scheelite-type YVO4 | PET-MAD-S 1.6 (machine-learned potential) | average κL at 300 K: 7.603 W/(m·K) | lattice contribution to the thermal conductivity normal to the c axis at 300 K: 8.357 W/(m·K) | lattice thermal conductivity parallel to c (300 K): 6.093 W/(m·K) | isotropic average of the lattice thermal conductivity tensor at 300 K in the absence of isotopic disorder: 7.607 W/(m·K); vs experimental value: YVO4 (I41/amd): thermal conductivity 7 W/(m K) (single crystal, along a, undoped, approximate literature average), thermal conductivity 8.9 W/(m K) (in the basal plane, 295 K, quasi-one-dimensional flash method), thermal conductivity 9.5 W/(m K) (single crystal, along c, undoped, approximate literature average)
B4PAsSb2 [Amm2, orthorhombic], -1.5% biaxial strain in the (010) plane | PET-MAD-S 1.6+D3(BJ) (machine-learned potential) | average κL at 300 K: 171.4 W/(m·K) | isotropic average of the lattice thermal conductivity tensor at 300 K in the absence of isotopic disorder: 201.9 W/(m·K)
ordered Mg0.75Zn0.25O [Pm-3m, cubic], at 10 GPa | PET-OMat-S+D3(BJ) (machine-learned potential) | average κL at 300 K: 34.46 W/(m·K) | isotropic average of the lattice thermal conductivity tensor at 300 K in the absence of isotopic disorder: 36.76 W/(m·K)
PNO [I212121] | DFT (PBEsol) (remark: doubtful: two programs disagree under PBEsol) | average κL at 300 K: 48.81 W/(m·K) | isotropic average of the lattice thermal conductivity tensor at 300 K in the absence of isotopic disorder: 48.87 W/(m·K)
HfTiO4 [I41/amd] | DFT (PBEsol) | average κL at 300 K: 2.396 W/(m·K) | lattice contribution to the thermal conductivity normal to the c axis at 300 K: 2.192 W/(m·K) | lattice thermal conductivity parallel to c (300 K): 2.806 W/(m·K) | isotropic average of the lattice thermal conductivity tensor at 300 K in the absence of isotopic disorder: 2.399 W/(m·K)
B2NP [P-4m2, tetragonal], +1.6% biaxial strain in the (001) plane | PET-OMat-S (machine-learned potential) | average κL at 300 K: 53.56 W/(m·K) | lattice contribution to the thermal conductivity normal to the c axis at 300 K: 55.76 W/(m·K) | lattice thermal conductivity parallel to c (300 K): 49.16 W/(m·K) | isotropic average of the lattice thermal conductivity tensor at 300 K in the absence of isotopic disorder: 55.68 W/(m·K)
ordered Mg0.5Zn0.5O [Cmmm, orthorhombic], +0.75% biaxial strain in the (001) plane | PET-OMAD-S (machine-learned potential) | average κL at 300 K: 25.88 W/(m·K) | isotropic average of the lattice thermal conductivity tensor at 300 K in the absence of isotopic disorder: 27.37 W/(m·K)
aluminum niobium oxide (AlNbO4) [I-4m2, tetragonal], +2% biaxial strain in the (001) plane | PET-OMat-S (machine-learned potential) | average κL at 300 K: 6.910 W/(m·K) | lattice contribution to the thermal conductivity normal to the c axis at 300 K: 7.826 W/(m·K) | lattice thermal conductivity parallel to c (300 K): 5.077 W/(m·K) | isotropic average of the lattice thermal conductivity tensor at 300 K in the absence of isotopic disorder: 6.912 W/(m·K); vs experimental value: unstrained AlNbO4 (C2/m): thermal conductivity 2 W/(m K) (polycrystal, 90.6% dense, 298 K, laser flash with DSC heat capacity)
ordered Sn0.5Si0.5O2 [Cmmm, orthorhombic] | PET-OMat-S (machine-learned potential) | average κL at 300 K: 23.83 W/(m·K) | isotropic average of the lattice thermal conductivity tensor at 300 K in the absence of isotopic disorder: 24.66 W/(m·K)
NaPbSeI [R3m] | r2SCAN meta-GGA | average κL at 300 K: 0.980 W/(m·K) | lattice contribution to the thermal conductivity normal to the c axis at 300 K: 1.138 W/(m·K) | lattice thermal conductivity parallel to c (300 K): 0.663 W/(m·K) | isotropic average of the lattice thermal conductivity tensor at 300 K in the absence of isotopic disorder: 0.981 W/(m·K)
scandium indium gallium nitride (Sc2InGaN4) [R3m, rhombohedral] | DFT (PBEsol) (remark: doubtful) | average κL at 300 K: 5.729 W/(m·K) | lattice thermal conductivity parallel to c (300 K): 3.476 W/(m·K) | isotropic average of the lattice thermal conductivity tensor at 300 K in the absence of isotopic disorder: 5.740 W/(m·K)
barium hafnium oxide (Ba2HfO4) [I4/mmm, tetragonal] | DFT (PBEsol) (remark: doubtful) | average κL at 300 K: 3.083 W/(m·K) | lattice thermal conductivity parallel to c (300 K): 2.533 W/(m·K) | isotropic average of the lattice thermal conductivity tensor at 300 K in the absence of isotopic disorder: 3.087 W/(m·K)
MgCdSTe [P3m1, trigonal] | PET-OMAD-S (machine-learned potential) | average κL at 300 K: 6.128 W/(m·K) | lattice contribution to the thermal conductivity normal to the c axis at 300 K: 6.118 W/(m·K) | lattice thermal conductivity parallel to c (300 K): 6.148 W/(m·K) | isotropic average of the lattice thermal conductivity tensor at 300 K in the absence of isotopic disorder: 6.296 W/(m·K)
zinc-blende ZnSe [F-43m], +1.12% shear strain between [110] and [001] | PET-OMat-S (machine-learned potential) | average κL at 300 K: 15.73 W/(m·K) | isotropic average of the lattice thermal conductivity tensor at 300 K in the absence of isotopic disorder: 16.56 W/(m·K); vs experimental value: unstrained ZnSe (F-43m): thermal conductivity 18 W/(m K) (polycrystal, CVD)
GaAl2BN4 [I-4, tetragonal], at 4 GPa | PET-OMat-S (machine-learned potential) | average κL at 300 K: 62.27 W/(m·K) | lattice contribution to the thermal conductivity normal to the c axis at 300 K: 66.73 W/(m·K) | lattice thermal conductivity parallel to c (300 K): 53.33 W/(m·K) | isotropic average of the lattice thermal conductivity tensor at 300 K in the absence of isotopic disorder: 66.17 W/(m·K)
ordered MgS0.5Se0.5 [I-42d, tetragonal], -1% biaxial strain in the (001) plane | PET-OMAD-S+D3(BJ) (machine-learned potential) | average κL at 300 K: 6.929 W/(m·K) | lattice contribution to the thermal conductivity normal to the c axis at 300 K: 6.971 W/(m·K) | lattice thermal conductivity parallel to c (300 K): 6.847 W/(m·K) | isotropic average of the lattice thermal conductivity tensor at 300 K in the absence of isotopic disorder: 7.142 W/(m·K)
PbSbO2Br [I4mm, tetragonal] | PET-OMAD-S (machine-learned potential) | average κL at 300 K: 2.291 W/(m·K) | lattice contribution to the thermal conductivity normal to the c axis at 300 K: 3.135 W/(m·K) | lattice thermal conductivity parallel to c (300 K): 0.605 W/(m·K) | isotropic average of the lattice thermal conductivity tensor at 300 K in the absence of isotopic disorder: 2.297 W/(m·K)
trigonal Se | PET-OMat-S+D3(BJ) (machine-learned potential) | average κL at 300 K: 2.774 W/(m·K) | lattice contribution to the thermal conductivity normal to the c axis at 300 K: 1.735 W/(m·K) | lattice thermal conductivity parallel to c (300 K): 4.851 W/(m·K) | isotropic average of the lattice thermal conductivity tensor at 300 K in the absence of isotopic disorder: 2.824 W/(m·K); vs experimental value: thermal conductivity 2 W/(m K) (298 K), thermal conductivity 1.31 W/(m K) (gray, in the basal plane, 300 K), thermal conductivity 4.52 W/(m K) (along c, 300 K, recommended value from a compilation of measurements)
ordered BeS0.5Se0.5 [P-4m2, tetragonal] | PET-OMat-S (machine-learned potential) | average κL at 300 K: 78.56 W/(m·K) | lattice contribution to the thermal conductivity normal to the c axis at 300 K: 85.72 W/(m·K) | lattice thermal conductivity parallel to c (300 K): 64.24 W/(m·K) | isotropic average of the lattice thermal conductivity tensor at 300 K in the absence of isotopic disorder: 106.6 W/(m·K)
cubic BAs | PET-OMAD-S+D3(BJ) (machine-learned potential) | average κL at 300 K: 638.8 W/(m·K) | isotropic average of the lattice thermal conductivity tensor at 300 K in the absence of isotopic disorder: 683.0 W/(m·K); vs experimental value: thermal conductivity 1320 W/(m K) (295 K)
2H-ScCuO2 [P63/mmc], +1.12% shear strain between [0001] and [11-20] | DFT (PBEsol) (remark: doubtful: differences from other cells or methods may come from unequal k-meshes, smearings or other settings) | average κL at 300 K: 17.67 W/(m·K) | lattice contribution to the thermal conductivity normal to the c axis at 300 K: 15.58 W/(m·K) | lattice thermal conductivity parallel to c (300 K): 21.85 W/(m·K) | isotropic average of the lattice thermal conductivity tensor at 300 K in the absence of isotopic disorder: 18.02 W/(m·K)
anatase-type ZrO2 [I41/amd, tetragonal], +1.2% biaxial strain in the (110) plane | PET-OMat-S (machine-learned potential) | average κL at 300 K: 12.52 W/(m·K) | lattice contribution to the thermal conductivity normal to the c axis at 300 K: 14.83 W/(m·K) | lattice thermal conductivity parallel to c (300 K): 7.906 W/(m·K) | isotropic average of the lattice thermal conductivity tensor at 300 K in the absence of isotopic disorder: 12.63 W/(m·K); vs experimental value: unstrained ZrO2 (cubic fluorite, Fm-3m): thermal conductivity 2.09 W/(m K); unstrained ZrO2 (phase not stated): thermal conductivity 0.0195 W/(cm K) (ceramic, 298 K), thermal conductivity 1.97 W/(m K)
ScAlN2 [P-4m2], at 1.5 GPa | PET-MAD-S 1.6 (machine-learned potential) | average κL at 300 K: 92.01 W/(m·K) | lattice contribution to the thermal conductivity normal to the c axis at 300 K: 103.8 W/(m·K) | lattice thermal conductivity parallel to c (300 K): 68.45 W/(m·K) | isotropic average of the lattice thermal conductivity tensor at 300 K in the absence of isotopic disorder: 92.08 W/(m·K)
CdI2-type SiS2 [P-3m1] | PET-MAD-S 1.6+D3(BJ) (machine-learned potential) | average κL at 300 K: 20.27 W/(m·K) | lattice contribution to the thermal conductivity normal to the c axis at 300 K: 29.27 W/(m·K) | lattice thermal conductivity parallel to c (300 K): 2.283 W/(m·K) | isotropic average of the lattice thermal conductivity tensor at 300 K in the absence of isotopic disorder: 20.50 W/(m·K)